Within GW (G0W0@PBE), ScInO3 (R3c, No. 161) is found to have a calculated band gap of 4.25 eV.

Within rev-vdW-DF2, ordered GeSe0.5Te0.5 (P21/m, No. 11) (sheared by +3.6% between the [010] and [100] axes) is found to have a calculated band gap of 0.18 eV.

Within GGA-PBE, MnNiC2O6 (R-3, No. 148) is found to have a calculated band gap of 1.08 eV.

Within RPBE, CrMoAl8 (C2/m) is found to have a calculated band gap of 0.00 eV.

GaAlN2 (P3m1) (+2% biaxial strain in the (0001) plane, other dimensions held) was studied in HSE06@PBE, where its calculated band gap equals 3.63 eV.

In the lab, unstrained RuSi (P213) shows a band gap of 0.31 eV (activated resistivity). Within GW (G0W0@PBE), FeSi-type RuSi (P213, No. 198) ((001) biaxial strain, ε = -0.75%) (remark: doubtful: the step to a band edge, which was taken from another method's bands, may not hold here) is found to have a calculated band gap of 0.36 eV.

Experimentally, GaSb (F-43m) has a band gap of 0.72 eV (sphalerite). zinc-blende GaSb (F-43m) was studied in PBEsol0, where its calculated band gap equals 0.84 eV.

Experiment gives unstrained TiN (rock-salt (B1), Fm-3m) a band gap of 0 eV (a metal, no gap). TiN (Fm-3m) (on the lattice of ScN) was studied in TPSS, where its calculated band gap equals 0.00 eV.

Within GGA-PBE, ordered Sn0.25Ge0.75Se (Pm, No. 6) (-1.5% axial strain in the [010] direction) is found to have a calculated band gap of 0.57 eV.

Within HSE06@PBE, an isolated sheet of ordered In0.75Ga0.25Se0.75S0.25 (under an in-plane biaxial strain of -2.4%) is found to have a calculated band gap of 2.72 eV.

Lu3InGaN5 (R3m, No. 160) was studied in r2SCAN+rVV10, where its calculated band gap equals 1.54 eV.

Within MS2, Ba2PTaO6 (P4/mmm, No. 123) is found to have a calculated band gap of 0.00 eV.